At the HSE06 level, Ba₃Cr₂S₆ in R-3c (remark: not the ground state) shows a calculated widest gap near the Fermi level of 2.002 eV, a calculated gap between filled and empty levels of 2.002 eV and a largest spin moment on one atom of 3.082 μB. At the HSE06 level, sulfur on the selenium site in SrCuSeF in P4/nmm (site fraction 1/8) shows a calculated widest gap near the Fermi level of 2.466 eV and a calculated gap between filled and empty levels of 2.466 eV. When SrCuSeF (P4/nmm) is measured, the optical gap is 2.8 eV (at an unstated temperature, by optical transmission, on a film). At the GW (G0W0@r2SCAN) level, Ga substituting for Mo in scheelite-type BaMoO4 in I41/a (25% Ga) shows a calculated widest gap near the Fermi level of 3.465 eV and a calculated gap between filled and empty levels of 1.300 eV. Measurements on undoped BaMoO4 (scheelite, I41/a) find an optical gap of 4.3 eV (powder, solid-state synthesis at 900 C, crystallite size 154 nm, UV-Vis absorption). At the MS1 level, iron on the magnesium site in wurtzite-stannite MgCu₂SiSe₄ (site fraction 1/8) shows a calculated widest gap near the Fermi level of 0.722 eV and a calculated gap between filled and empty levels of 0.722 eV. At the HSE06 level, Sb substituting for Si (site 1 of 3) in breyite (CaSiO3) in P-1 (1 in 6) shows a calculated widest gap near the Fermi level of 2.644 eV, a calculated gap between filled and empty levels of 1.798 eV, a net spin moment of the cell of 1 μB and a largest spin moment on one atom of 0.208 μB. According to OFR2, Ba2ZrSnO6 in P4/mmm has a calculated widest gap near the Fermi level of 3.411 eV and a calculated gap between filled and empty levels of 3.411 eV. In experiments on BaZr0.5Sn0.5O3 (alloy, Pm-3m), the band gap is 4.2 eV (UV-vis diffuse reflectance at room temperature). According to rev-vdW-DF2, neutral selenium on the tungsten site (next to 4 S and 2 Se) in W₂S₃Se in Imm2 (supercell size: 24 atoms) has a calculated widest gap near the Fermi level of 0.447 eV and a calculated gap between filled and empty levels of 0.000 eV. According to HSE06, RbAlC₂O₆ in R-3 has a calculated widest gap near the Fermi level of 6.752 eV and a calculated gap between filled and empty levels of 6.752 eV. At the HSE06 level, a neutral vacancy on the oxygen sublattice (site 2 of 3) in KAl₂NbO₆ in C2/c (supercell size: 40 atoms) shows a calculated widest gap near the Fermi level of 3.049 eV and a calculated gap between filled and empty levels of 2.674 eV. At the HISS level, a neutral vacancy on the oxygen sublattice (next to 1 Te) in Rb₂TeO₄ in I4/mmm (supercell size: 35 atoms) shows a calculated widest gap near the Fermi level of 3.801 eV and a calculated gap between filled and empty levels of 3.801 eV. At the CAM-B3LYP level, Mg₂Zr₃O₈ in C2/m shows a calculated widest gap near the Fermi level of 8.707 eV and a calculated gap between filled and empty levels of 8.707 eV. According to LDA, a neutral vacancy on the tellurium sublattice (site 2 of 2) in Pb₃SSeTe in P3m1 (supercell size: 36 atoms) has a calculated widest gap near the Fermi level of 0.364 eV and a calculated gap between filled and empty levels of 0.364 eV. According to HSE06, rhenium on the indium site in InSb in P3m1 (site fraction 1/18) (remark: doubtful) has a calculated widest gap near the Fermi level of 0.413 eV, a net spin moment of the cell of 2 μB and a largest spin moment on one atom of 1.567 μB. As measured, undoped InSb (F-43m) has a band gap of 0.17 eV (298 K, direct). At the AM05 level, double perovskite Ba₂MgTeO₆ shows a calculated widest gap near the Fermi level of 2.174 eV and a calculated gap between filled and empty levels of 2.174 eV. According to HSE06, NaCaVO₄ in Cmcm has a calculated widest gap near the Fermi level of 5.451 eV and a calculated gap between filled and empty levels of 5.451 eV. According to PBEsol, antimony on the sulfur site in Na₂Al₂SSe₃ in C2 (site fraction 1/6) has a calculated widest gap near the Fermi level of 1.491 eV and a calculated gap between filled and empty levels of 0.526 eV. At the HSE06 level, Au substituting for Bi in rhombohedral BiFeO3 in R3c (1 in 8) shows a calculated widest gap near the Fermi level of 2.338 eV, a calculated gap between filled and empty levels of 2.338 eV, a net spin moment of the cell of 0.000 μB and a largest spin moment on one atom of 4.135 μB. According to LDA, a neutral vacancy on the nitrogen sublattice (site 1 of 3) in In₃Al₂N₅ in R-3m (supercell size: 70 atoms) has a calculated widest gap near the Fermi level of 1.142 eV and a calculated gap between filled and empty levels of 0.000 eV. Experimentally, Al0.40In0.60N (alloy, P63mc) has an optical gap of 2.3 eV (film, 298 K, apparent gap, high residual carrier concentration, optical transmittance). According to HSE06, SrSeO₃ in Pnma has a calculated widest gap near the Fermi level of 5.376 eV and a calculated gap between filled and empty levels of 5.376 eV. According to HSE06, Ge₇S₂SeTe₄ in Cm has a calculated widest gap near the Fermi level of 0.339 eV and a calculated gap between filled and empty levels of 0.339 eV. At the HSE06 level, carbon on the oxygen site (next to 2 Mg and 2 Ti) in pseudobrookite-type MgTi₂O₅ (site fraction 1/30) shows a calculated widest gap near the Fermi level of 2.195 eV, a calculated gap between filled and empty levels of 2.195 eV, a net spin moment of the cell of 2 μB and a largest spin moment on one atom of 1.119 μB. Measurements on undoped MgTi2O5 (Cmcm) find a band gap of 3.6 eV (298 K). According to r2SCAN50, fergusonite GdNbO₄ has a calculated widest gap near the Fermi level of 8.412 eV, a calculated gap between filled and empty levels of 8.412 eV and a largest spin moment on one atom of 6.976 μB. As measured, it has a band gap of 4.93 eV (monoclinic fergusonite, powder, UV-vis diffuse reflectance). According to HSE06+D3(BJ), Hf₂Sn₃S₁₀ in P-3m1 has a calculated widest gap near the Fermi level of 1.968 eV and a calculated gap between filled and empty levels of 1.968 eV. According to HSE06, neutral interstitial lithium in TlNiGaF₆ in P312 (supercell size: 27 atoms) has a calculated widest gap near the Fermi level of 4.555 eV, a calculated gap between filled and empty levels of 0.000 eV, a net spin moment of the cell of 5 μB and a largest spin moment on one atom of 1.537 μB. At the DD-PBE0 level, sulfur on the fluorine site (site 2 of 3) in FrY₂F₇ in Cmmm (site fraction 1/21) (remark: doubtful) shows a calculated widest gap near the Fermi level of 4.910 eV. According to RS-DDH, bismuth on the magnesium site in cubic MgO₂ (site fraction 1/16) (remark: doubtful: a hybrid seldom loses a moment, so this one has probably kept a false state from its start) has a calculated widest gap near the Fermi level of 3.987 eV, a calculated gap between filled and empty levels of 0.000 eV, a net spin moment of the cell of 0.000 μB and a largest spin moment on one atom of 0.000 μB. As measured, MgO2 (Pa-3) has an optical gap of 4.41 eV (nanostructure, UV-Vis absorption). At the DD-RSH-CAM level, Mg₃Cd₂HgTe₆ in Cm shows a calculated widest gap near the Fermi level of 2.023 eV and a calculated gap between filled and empty levels of 2.023 eV. At the HSE06 level, a neutral vacancy on the zinc sublattice (site 2 of 6) in Zn₆S₄SeTe in Cm (supercell size: 36 atoms) shows a calculated widest gap near the Fermi level of 1.295 eV and a calculated gap between filled and empty levels of 1.295 eV. According to PBEsol, vanadium on the yttrium site in CaY₂O₄ in Fd-3m (site fraction 1/16) has a calculated widest gap near the Fermi level of 2.839 eV and a calculated gap between filled and empty levels of 0.168 eV. According to M11-L, Ga₆AlBAs₈ in Pm has a calculated widest gap near the Fermi level of 0.656 eV and a calculated gap between filled and empty levels of 0.656 eV. At the PBEsol level, a neutral Ca vacancy in monazite-type CaSeO4 in P21/c (24-atom cell) shows a calculated widest gap near the Fermi level of 3.108 eV and a calculated gap between filled and empty levels of 0.000 eV. At the HSE06 level, cadmium on the indium site (site 3 of 3) in In₅Al₂As₇ in I-4m2 (site fraction 1/10) shows a calculated widest gap near the Fermi level of 0.804 eV and a calculated gap between filled and empty levels of 0.000 eV.